Computed values

Crystal; Space group; System; Method; Remark; Result; measured
indium; P6/mmm; -; DFT (PBE); -; volume 28.1 Å³/atom; In (I4/mmm): volume 25.49 Å³/atom (diffraction)
Tl3SbS3; R3m; uniaxial strain ∥ [11-20]: +0.75%; DFT (r2SCAN); -; "energy relative to the unstrained cell 0.111 meV/atom; uniaxial stress, positive in tension 0.150 GPa"; -
ordered Ga0.5Al0.5Sb; P3m1; -; MACE-MPA-0 (machine-learned potential); -; volume 29.9 Å³/atom; -
Ti4TaNb2Al9; Pmmm; +3% biaxial strain parallel to (010), zero out-of-plane strain; DFT-LDA; -; "mean distance to the nearest neighbour 2.771 Å; shortest distance from Ti to its first shell of neighbours 2.778 Å; longest distance from Ti to its first shell of neighbours 2.890 Å"; -
ZrSSe; -; sheet, on the lattice of SnSSe; DFT (PBEsol); -; theoretical band gap 0.56 eV; -
Ti3Al5; Pmmm; uniaxial strain ∥ [100]: -2%; SevenNet-l3i5 (machine-learned potential); -; volume 16.0 Å³/atom; -
BeSc2P2S; P-6m2; -; DFT (r2SCAN); -; lowest optical phonon at the zone centre (negative if imaginary) 39.22 cm⁻¹; -
hafnium germanate; I-4m2; -; DFT (PBE); -; "density 6.851 g/cm³; mean distance to the nearest neighbour 1.952 Å; lattice constant a 3.865 Å; lattice constant c 10.23 Å"; -
La2YTi3O9; P-3m1; -; DFT (PBE); -; density of states within about 0.4 eV of the Fermi level 0.425 states/eV per atom; -
ordered In0.5Al0.5N; P3m1; [0001] axis strained by +3%, remaining dimensions unchanged; DFT (r2SCAN); -; hole mass (harmonic mean over directions) 0.441 m_e; -
ScCo4Al8; I4/mmm; under biaxial strain of -0.8% in the (110) plane; DFT (PBEsol); -; "lattice constant a 8.353 Å; lattice constant c 4.988 Å; density 4.738 g/cm³; mean distance to the nearest neighbour 2.495 Å; shortest distance from Sc to its first shell of neighbours 2.796 Å; longest distance from Sc to its first shell of neighbours 3.223 Å"; -
B1 sodium bromide; -; under 1.5 GPa; GLLB-SC; -; theoretical band gap 8.01 eV; NaBr (Fm-3m) at ambient pressure: band gap 7.1 eV
La3Rh2; R-3; -; DFT-LDA; doubtful: it includes the strain energy of another functional's geometry; energy of formation -0.58 eV/atom; -
SrAu2; P6/mmm; -; DFT (PBE); -; volume 26.2 Å³/atom; SrAu2 (Imma): volume 24.15 Å³/atom (diffraction)
CaCl2-type CaBr2; Pnnm; -0.5% uniaxial strain along [010]; DFT (PBEsol); -; "longest distance from Ca to its first shell of neighbours 2.888 Å; mean transverse strain 0.211 %"; -
BaSrTi2O6; P4/mmm; -; PBE0; -; theoretical band gap 3.84 eV; Ba0.5Sr0.5TiO3 (alloy, Pm-3m): optical gap 3.96 eV (film)
double perovskite MgLa2ZrO6; -; uniaxial strain ∥ [100]: -0.75%; DFT (PBEsol); -; "lattice constant a 5.593 Å; lattice constant b 5.776 Å; lattice constant c 9.783 Å; density 6.242 g/cm³; mean distance to the nearest neighbour 2.140 Å; shortest distance from Zr to its first shell of neighbours 2.077 Å"; -
gallium(II) sulfide; P63mc; same cell size and shape as GaSe; HSE06@PBE; -; theoretical smallest direct gap 1.623 eV; unstrained GaS (P63/mmc): smallest direct gap 3.05 eV
CsFe2SiAs; I4mm; ↑↓↑↓ spin stacking of (001) planes; DFT (PBEsol); -; volume 20.9 Å³/atom; -
PbSi4C4Sn; R3m; -; rev-vdW-DF2; -; "density 5.693 g/cm³; mean distance to the nearest neighbour 2.030 Å; lattice constant a 3.128 Å; lattice constant c 50.23 Å; mean distance from the Pb site to its first shell of neighbours 2.808 Å"; -
Sn2SbAuS5; P3m1; -; DFT (PBE); doubtful; lattice constant c 16.15 Å; -
Li16Ta2As8O; R-3; -; MACE-MPA-0 (machine-learned potential); -; energy of formation -0.77 eV/atom; -
CsTiBr3; P63/mmc; uniaxial strain ∥ [1-100]: +3%; revPBE; -; "density of states within about 0.2 eV of the Fermi level 0.747 states/eV per atom; spin polarisation near the Fermi level 81.02 %; largest spin moment on one atom 1.383 μB"; -
tungsten disulfide; P63/mmc; +2.4% biaxial strain parallel to (0001), zero out-of-plane strain; PET-MAD-S 1.6+D3(BJ) (machine-learned potential); without LO-TO splitting; top optical phonon 422 cm-1; unstrained WS2 (P63/mmc): highest zone-centre phonon 438.3 cm⁻¹ (powder, 300 K, infrared reflectance)
Ti3W3Al2C4; P3m1; same cell size and shape as Zr3W3Al2C4; DFT (PBEsol); -; density of states within about 0.4 eV of the Fermi level 0.459 states/eV per atom; -
Ti3SiO8; R-3; on the lattice of Sn3SiO8; hybrid DFT (HSE06); -; theoretical band gap 2.52 eV; -
Hf2ZrTiO8; C2/m; -1.5% biaxial strain in the (001) plane; PET-OMAD-S+D3(BJ) (machine-learned potential); -; "energy relative to the unstrained cell 5.193 meV/atom; mean in-plane stress, positive in tension -4.707 GPa"; -
C15 NaPt2; Fd-3m; -; DFT (PBEsol); -; volume 17.4 Å³/atom; volume 17.45 Å³/atom (diffraction)
ordered Hf0.5Zr0.5S1.5Se0.5; P3m1; -; MACE-MPA-0+D3(BJ) (machine-learned potential); -; "shear modulus (Hill average) 24.09 GPa; Young's modulus (Hill average) 60.30 GPa; elastic constant C11 140.6 GPa; elastic constant C12 26.99 GPa; elastic constant C13 10.41 GPa; elastic constant C33 45.33 GPa"; -
NbWCN; P3m1; -; DFT (r2SCAN); -; density of states within about 0.2 eV of the Fermi level 0.113 states/eV per atom; -
Li4TaRh3O8; R-3m; -; DFT (PBEsol); -; "density of states within about 0.4 eV of the Fermi level 0.283 states/eV per atom; spin polarisation near the Fermi level 58.60 %; largest spin moment on one atom 0.489 μB"; -
MnP-type NiSi; Pnma; +1% biaxial strain in the (001) plane; GFN1-xTB (tight binding); doubtful: it relaxed to a cell whose proportions differ from the given one's by over 8%; volume 14.0 Å³/atom; unstrained NiSi (Pnma): volume 12.10 Å³/atom (diffraction)